Simulation summary

Formula	Symmetry	Theory	Remark	Result	measured
gamma-nickel	-	DFT-PBE	-	C12 157.0 GPa; C44 127.5 GPa; maximum local spin moment 0.643 Bohr magnetons; Poisson's ratio (Hill) 0.295; longitudinal acoustic velocity (polycrystalline average) 5.981 km/s; isotropic aggregate V_S 3.227 km/s	C12 147.3 GPa (fcc), C44 122 GPa (fcc, single crystal), ordered moment 0.6 μB (for Ni, reduced to saturation at 0 K), Poisson's ratio 0.306 (hard temper), longitudinal speed of sound 6.04 km/s (polycrystal, 295 K), transverse speed of sound 2.96 km/s (293 K, isotropic solid)
bcc Fe	Im-3m	DFT-PBEsol	doubtful	C12 166.2 GPa	C12 146 GPa (single crystal, derived from measured Young's and shear moduli)